Hf2 O8 Ti1 Zr1 (P2), +1.6% uniaxial strain along [001] | LDA (remark: doubtful) | directionally averaged hole effective mass (harmonic mean): 3.066 mₑ
Cd3 Hg2 S3 Se2 (R3m), -1.5% biaxial strain in the (0001) plane, other dimensions held | PBE | mean nearest-neighbour distance: 2.575 Å | shortest S–X distance (X in the first shell): 2.543 Å | maximum first-shell bond length around sulfur: 2.581 Å
C1 Ge2 Nb1 Zr2 (I-4m2) | PBEsol | atomic volume: 21.9 Å^3/atom
Ag2 Cu1 Sn1 (Pm), +2.4% biaxial strain in the (001) plane | optB88-vdW | DOS within ~0.2 eV of EF: 0.275 states/eV per atom
trigonal Te (P3121), +2% biaxial strain in the (0001) plane | PBE+D4 | strain energy per atom: 3.359 meV per atom | average in-plane stress (σxx + σyy)/2 (tensile > 0): 0.777 GPa
ZrTi3O8 (P2), +0.8% uniaxial strain along [001] | HSE03 | calculated direct gap Eg,dir: 4.071 eV
Cd1 Mg3 Se1 Te3 (P4/mmm) | PBEsol | mass per unit volume: 5.387 g cm⁻³ | mean nearest-neighbour distance: 2.916 Å | lattice constant a: 5.832 Å | cell length c: 5.865 Å | average of the 6 shortest interatomic distances from the Mg site: 2.921 Å
Cd4 S2 Se1 Te1 (Cm) | SevenNet-l3i5 (machine-learned potential) | lowest optical-branch frequency at the BZ center (negative for an imaginary mode): 30.86 cm^-1
anatase-type zirconia (I41/amd), -1.5% biaxial strain in the (001) plane | rigid-ion Morse (force field) | strain energy per atom: 9.875 meV per atom | average in-plane stress (σxx + σyy)/2 (tensile > 0): -7.455 GPa
Ga3 In1 N3 Sb1 (P3m1), +2% biaxial strain in the (0001) plane | GFN1-xTB (tight binding) | strain energy per atom: 7.817 meV per atom | average in-plane stress (σxx + σyy)/2 (tensile > 0): 3.752 GPa
Nb1 O8 Tl6 V1 (Amm2), -0.8% biaxial strain in the (001) plane | PBE | calculated direct gap Eg,dir: 2.223 eV
fluorite CdF2 (Fm-3m) | SevenNet-0 (machine-learned potential) (remark: without LO-TO splitting) | highest-frequency Γ mode without LO–TO splitting: 274 cm^-1 [lab value: highest zone-centre phonon 315 cm⁻¹ (300 K, Raman scattering)]
N1 Te3 Y3 (P-62m) | PBE | atomic volume: 28.6 Å^3/atom
Co1 Mn1 Ni6 (P4/mmm) | PET-OMat-S (machine-learned potential) | atomic volume: 11.1 Å^3/atom
Sb2O5 (P21/c), +0.8% biaxial strain in the (100) plane | HSE06 | calculated electronic band gap: 1.82 eV [lab value: Sb2O5 (phase not stated): band gap 3.0 eV (anodic passive film on the metal)]
ScAlO3 (R3c), +1.6% biaxial strain in the (0001) plane | LDA | atomic volume: 9.7 Å^3/atom [lab value: unstrained ScAlO3 (Pnma): volume 9.30 Å³/atom (293 K, diffraction)]
MnFeNi6 (Cmmm), -1.5% biaxial strain in the (001) plane | PBEsol | maximum first-shell bond length around manganese: 2.492 Å | out-of-plane strain normal to (001): 1.660 %
Al3 Ir1 Nb1 Ru4 Ti1 (Amm2), -2.25% biaxial strain in the (100) plane | PET-OMAD-S (machine-learned potential) | strain energy per atom: 16.61 meV per atom | average in-plane stress (σxx + σyy)/2 (tensile > 0): -8.628 GPa
Hf1 Ni1 Si2 (Pmn21) | PBEsol | lattice constant a: 3.831 Å | unit-cell edge length b: 5.615 Å | cell length c: 5.128 Å | mass per unit volume: 8.833 g cm⁻³ | mean nearest-neighbour distance: 2.436 Å | shortest Ni–X distance (X in the first shell): 2.347 Å
Ag1 Cr1 Se1 Te1 (R3m) | SevenNet-0 (machine-learned potential) | ΔEf: -0.28 eV per atom
Ge1 Pb2 Sn1 (P3m1), at 1 GPa | r2SCAN | atomic volume: 34.2 Å^3/atom
CsCl-type MgPd (Pm-3m) | PBE | bulk modulus K: 93 GPa
SiO2 (silica) (P6422), -0.75% uniaxial strain along [1-100] | non-SCC DFTB (tight binding) | atomic volume: 13.0 Å^3/atom [lab value: unstrained SiO2 (P6222): volume 13.23 Å³/atom (diffraction)]
NiSb (nickel antimonide) (Fm-3m) | PBEsol | DOS within ~0.2 eV of EF: 0.629 states/eV per atom | ⟨vF⟩: 8.927 10⁵ m/s | relative total energy (P63/mmc phase taken as zero): 291.9 meV per atom
Al8 S1 Se3 Te4 (P3m1) | PBE+D3(BJ) | effective mass of electrons: 0.55 mₑ
Hf1 Se1 Te1, two-dimensional crystal | optB88-vdW (remark: doubtful: it includes the strain energy of another functional's geometry) | ΔEf: -1.11 eV per atom
C2 Tl1 V1 (R3m) | PET-OMat-S (machine-learned potential) | elastic constant C44: 40.98 GPa | Poisson's ratio (Voigt–Reuss–Hill average): 0.330 | polycrystalline longitudinal sound velocity: 4.687 km s⁻¹ | transverse elastic wave velocity in the polycrystal: 2.360 km s⁻¹ | θD from elastic constants: 320.5 K
C6 Si5 Sn1 (C2), +1.6% biaxial strain in the (100) plane | GFN1-xTB (tight binding) | atomic volume: 11.8 Å^3/atom
V4OsSb2 (I4/mcm) | PBE | lattice constant a: 10.07 Å | cell length c: 4.816 Å
Ni1 Si4 Ti1 Zr2 (Pm) | PBEsol | lattice constant a: 5.058 Å | unit-cell edge length b: 3.670 Å | cell length c: 6.828 Å | mass per unit volume: 5.344 g cm⁻³ | mean nearest-neighbour distance: 2.437 Å | conventional-cell β: 100.3 degrees
Al1 N3 Sc2 (I4/mmm), -1.2% biaxial strain in the (110) plane | LDA | atomic volume: 10.0 Å^3/atom
Ba2 S6 V1 Zr1 (P-3m1), +1.5% biaxial strain in the (11-20) plane | PBE | magnetic moment per atom: 0.06 μB/atom